Calculated properties

trigonal Mo2SSe2Te (space group P3m1), biaxially strained by +0.5% in the (0001) plane
functional: HSE06@PBE
calculated lowest direct band-gap energy E_dir: 1.942 eV

SnCdO2 (space group P4mm), at 3 GPa
functional: DFT (LDA)
calculated lowest direct band-gap energy E_dir: 0.976 eV

trigonal WMoS2Se2 (space group P-3m1), uniaxially strained by +1% along [1-100]
functional: DFT (LDA)
calculated lowest direct band-gap energy E_dir: 1.218 eV
expt.: WMoS2Se2 (alloy, P63/mmc): optical gap = 1.74 eV (nanostructure, UV-Vis absorbance)

orthorhombic InNbO4 (space group Cmmm), at the lattice parameters of BiNbO4
functional: WC
calculated lowest direct band-gap energy E_dir: 1.482 eV

orthorhombic CsKCl2 (space group Cmcm)
functional: PBE0@PBE
calculated lowest direct band-gap energy E_dir: 6.726 eV

trigonal SiGe (space group P3m1)
functional: HSE06@PBE
calculated lowest direct band-gap energy E_dir: 1.145 eV

orthorhombic In2TeO3 (space group Pma2), at the lattice parameters of Hg2TeO3
functional: r2SCAN+rVV10
remark: doubtful: the gap is so narrow that the bands may be crossed or inverted
calculated lowest direct band-gap energy E_dir: 0.114 eV

tetragonal Pb2ZrTiO6 (space group P4/mmm)
functional: HSE03
calculated lowest direct band-gap energy E_dir: 3.120 eV

rhombohedral LiVF3 (space group R-3)
functional: WC
calculated lowest direct band-gap energy E_dir: 2.169 eV

WMoO6 (space group P4/n)
functional: RPBE
calculated lowest direct band-gap energy E_dir: 0.807 eV

ScAlN2 (space group Pna21)
functional: DFT-PBE
calculated lowest direct band-gap energy E_dir: 3.044 eV

hexagonal LaCl3 (space group P63/m), biaxially strained by -2.4% in the (0001) plane
functional: DFT-PBE
calculated lowest direct band-gap energy E_dir: 4.073 eV
expt.: unstrained LaCl3 (P63/m): band gap = 7.0 eV

alpha-quartz GeO2
functional: DFT-PBEsol
calculated lowest direct band-gap energy E_dir: 3.059 eV
expt.: band gap = 6.6 eV (hexagonal, quartz type)

LaBiAl2O6 (space group Fm-3m), on the lattice of LaLuAl2O6
functional: RPBE
calculated lowest direct band-gap energy E_dir: 2.228 eV

galena (PbS) (space group Fm-3m)
functional: PW91
calculated lowest direct band-gap energy E_dir: 0.476 eV
expt.: smallest direct gap = 0.41 eV (rocksalt, 300 K)

trigonal GeSi5C6 (space group P3m1), at the lattice parameters of SnSi5C6
functional: HSE06@PBE
calculated lowest direct band-gap energy E_dir: 4.125 eV

rhombohedral SnGe5N8 (space group R-3m), uniaxially strained by +1% along [1-100]
functional: HSE06@PBE
calculated lowest direct band-gap energy E_dir: 2.092 eV

CuPt-ordered GaAlAs2
functional: GW (G₀W₀@PBE)
calculated lowest direct band-gap energy E_dir: 1.728 eV

TiC (space group P63mc)
functional: DFT-r2SCAN
calculated lowest direct band-gap energy E_dir: 0.704 eV

Pb8Se7Te (space group C2/m)
functional: HSEsol
calculated lowest direct band-gap energy E_dir: 0.717 eV

Ba2SnO4 (space group I4/mmm), on the lattice of Ba2PbO4
functional: TASK
calculated lowest direct band-gap energy E_dir: 3.678 eV

Li4TeO5 (space group P-1), -4.5% biaxial strain in the (010) plane, other dimensions held
functional: PW91
calculated lowest direct band-gap energy E_dir: 3.392 eV

Pb2SSe (space group R-3m)
functional: GW (G₀W₀@PBE)
calculated lowest direct band-gap energy E_dir: 0.825 eV
expt.: PbS0.5Se0.5 (alloy, Fm-3m): band gap = 0.33 eV (300 K)

trigonal TiPBr (space group P3m1), -1.5% biaxial strain in (0001), no Poisson relaxation
functional: DFT-HSE06
calculated lowest direct band-gap energy E_dir: 1.954 eV